First-principles data

When AlNiRuMo (F-43m, No. 216) (lattice parameters set to TiRuNiAl values) is calculated with r2SCAN, the total magnetic moment per atom is 0.3 μB/atom.

When Ba2V2Se2OF2 (I4/mmm) is calculated with PBEsol (remark: not the ground state; doubtful: it relaxed to a cell whose proportions differ from the given one's by over 8%), the total magnetic moment per atom is 0.3 μB/atom.

We ran PBEsol on NbCoGa2 (P4/mmm) (-1% uniaxial strain along [100]) and found that its total magnetic moment per atom is 0.1 μB/atom.

We ran vdW-DF-cx on Ir2AsPO8 (Imm2) (remark: doubtful: the cell isn't fully relaxed) and found that its total magnetic moment per atom is 0.1 μB/atom.

We ran HISS on Fe3Si (Fm-3m, No. 225) (under uniaxial strain of -2.4% in the [001] direction, other dimensions fixed) and found that its total magnetic moment per atom is 2.0 μB/atom. Measurements on unstrained Fe3Si (Fm-3m) find a saturation moment per atom of 1.2 μB (saturation magnetization).

When FeNO2F6 (Cmmm, No. 65) (under 6 GPa) is calculated with MS1, the total magnetic moment per atom is 0.3 μB/atom.

When NbFeF6 (Fm-3m, No. 225) (biaxially strained by +1% in the (001) plane) is calculated with PBEsol, the total magnetic moment per atom is 0.4 μB/atom.

When Fe3N (P6322) is calculated with HSE06, the total magnetic moment per atom is 2.4 μB/atom. Experiment gives Fe3N (P6322) a saturation moment per atom of 1.5 μB (spontaneous magnetisation).

We ran OFR2 on Ni2CoFe (P4/mmm, No. 123) and found that its total magnetic moment per atom is 1.4 μB/atom.

When Mo2BaO4 (I4_1/amd, No. 141) (lattice parameters set to CaMo2O4 values) is calculated with r2SCAN, the total magnetic moment per atom is 0.0 μB/atom.

When NiCuBa2O4 (C2/m, No. 12) (biaxially strained by -1% in the (001) plane) is calculated with PBEsol, the total magnetic moment per atom is 0.1 μB/atom.

When Mn2SrBa2O8 (R-3m, No. 166) is calculated with MGGAC, the total magnetic moment per atom is 0.3 μB/atom.